Compound, Symmetry, Case, Method, Remark, Result, experimental value
CoNiSi₄, No. 166, +1% biaxial strain in the (0001) plane, PW91, -, density of states within about 0.2 eV of the Fermi level 0.188 states/eV per atom, -
ordered Ge₀.₂₅Si₀.₇₅O₂, No. 47, +0.8% biaxial strain in the (001) plane, GLLB-SC, -, hole mass (harmonic mean over directions) 1.470 m_e, -
SnWO5, Cm, +1.5% biaxial strain in the (001) plane, GGA-PBEsol, -, mean electron effective mass 1.63 m_e, -
TiWSi₄, No. 38, -3.6% uniaxial strain along [001], rSCAN, -, density of states within about 0.2 eV of the Fermi level 0.445 states/eV per atom, -
SnZn₃O₄, No. 156, -, GGA-PBE, doubtful: the gap is so narrow that the bands may be inverted, mean electron effective mass 0.52 m_e, -
CaMg₅SnGeO₂, No. 38, -, MACE-MPA-0 (machine-learned potential), -, lowest optical phonon at the zone centre (negative if imaginary) 71.55 cm⁻¹, -
ZrSi₂O₆, No. 21, on the lattice of GeSi2O6, DFT-LDA, -, calculated band gap 4.18 eV, -
InAl₅, No. 10, +2.4% uniaxial strain along [001], PET-MAD-S 1.6 (machine-learned potential), -, volume 17.7 Å³/atom, -
CuCrO2, C2/m, "+1% biaxial strain in the (001) plane, other dimensions held", GGA-PBEsol, -, mean distance to the nearest neighbour 1.880 Å; shortest distance from Cr to its first shell of neighbours 1.981 Å; longest distance from Cr to its first shell of neighbours 1.984 Å, -
HfZr3O8, C2/m, -, SevenNet-0 (machine-learned potential), -, formation energy -3.36 eV/atom, -
Cd₂SnSe₂Te, No. 44, -, PET-MAD-S 1.6 (machine-learned potential), without LO-TO splitting, highest zone-center phonon frequency 136 cm-1, -
SrTi₂HfO₆, No. 155, -, GGA-PBE, -, volume 11.9 Å³/atom, -
1T-HfS2, P-3m1, +1% uniaxial strain along [1-100], PBE+D3(BJ), -, "hole mass (harmonic mean over directions) 0.669 m_e; energy relative to the unstrained cell 0.873 meV/atom; uniaxial stress, positive in tension 1.374 GPa", -
rhombohedral BaTiO3, R3m, -, HSE06 hybrid DFT, -, calculated smallest direct gap 4.539 eV, "BaTiO3 (tetragonal, P4mm): smallest direct gap = 3.05 eV (single crystal, 298 K, from k^2 extrapolation, optical absorption edge)"
ordered Mg₀.₄Zn₀.₆O, No. 44, "+2% uniaxial strain along [100], other dimensions held", GGA-PBEsol, -, mean distance to the nearest neighbour 1.983 Å; shortest distance from O to its first shell of neighbours 1.980 Å; longest distance from O to its first shell of neighbours 1.999 Å, -
ordered InAs₀.₅Sb₀.₅, No. 115, on the lattice of In2PSb, PET-OMAD-S (machine-learned potential), -, elastic constant C44 29.10 GPa; Poisson's ratio (Hill average) 0.342; longitudinal speed of sound in a polycrystal 3.879 km/s; transverse speed of sound in a polycrystal 1.903 km/s; elastic Debye temperature 205.4 K, -
In₄NPAs₂, No. 160, -, PET-OMat-S (machine-learned potential), -, elastic constant C44 24.14 GPa; Poisson's ratio (Hill average) 0.302; Vickers hardness (empirical estimate) 3.988 GPa; longitudinal speed of sound in a polycrystal 4.163 km/s; transverse speed of sound in a polycrystal 2.216 km/s; elastic Debye temperature 251.3 K, -
ZrVSiGe, No. 25, +2.4% biaxial strain in the (001) plane, MACE-MPA-0 (machine-learned potential), doubtful: it relaxed to a cell whose proportions differ from the given one's by over 8%, "energy relative to the unstrained cell 10.65 meV/atom; mean in-plane stress, positive in tension 4.196 GPa", -
YFeBC, No. 99, -, MACE-MPA-0 (machine-learned potential), -, volume 12.2 Å³/atom, -
sillimanite (Al2SiO5), Pnma, -0.8% biaxial strain in the (100) plane, rigid-ion Morse (force field), -, volume 10.0 Å³/atom, unstrained Al2SiO5 (Pnma): volume = 10.35 Å³/atom (diffraction)
Mg₃Al₂N₄, No. 15, +1.2% uniaxial strain along [100], PET-OMAD-S (machine-learned potential), -, volume 10.9 Å³/atom, -
Be₃MgO₄, No. 121, -0.5% biaxial strain in the (100) plane, GGA-PBE, -, volume 8.1 Å³/atom, -
aluminum nitride (AlN), No. 187, -, GGA-PBE, -, formation energy -0.59 eV/atom, "AlN (P63mc): formation enthalpy = -318 kJ/mol (298 K, Kubaschewski thermochemical tables)"
In3GaPAs3, Pmm2, -, PBEsol+D3, doubtful: it includes the strain energy of another functional's geometry, formation energy -0.22 eV/atom, -
InGa3N4, P3m1, -, GGA-PBEsol, -, hole mass (harmonic mean over directions) 0.398 m_e, -
Cd₃SeTe₂, No. 44, -, Stillinger-Weber (force field), -, shear modulus (Hill average) 22.87 GPa; Young's modulus (Hill average) 58.85 GPa; Poisson's ratio (Hill average) 0.286; longitudinal speed of sound in a polycrystal 3.614 km/s; transverse speed of sound in a polycrystal 1.977 km/s; elastic Debye temperature 207.3 K, -
Fe₄CoPt₅, No. 123, -, PET-OMat-S (machine-learned potential), -, bulk modulus 193 GPa, -
Mg₂CdGe₃O₆, No. 8, at 3 GPa, PET-OMAD-S (machine-learned potential), -, volume 13.0 Å³/atom, -
CaV2O6, C2/m, at 1.5 GPa, PET-OMat-S (machine-learned potential), -, volume 14.4 Å³/atom, -
Pb₂SnO₃, No. 11, -1.2% uniaxial strain along [100], rev-vdW-DF2, -, calculated smallest direct gap 1.867 eV, -
PbSrPt2O6, P-6m2, -, LAK, -, volume 14.6 Å³/atom, -
scandium (Sc), No. 166, +1% biaxial strain in the (0001) plane, r2SCAN meta-GGA, -, calculated band gap 0.00 eV, "unstrained Sc (phase not stated): band gap = 0 eV (metallic, no gap)"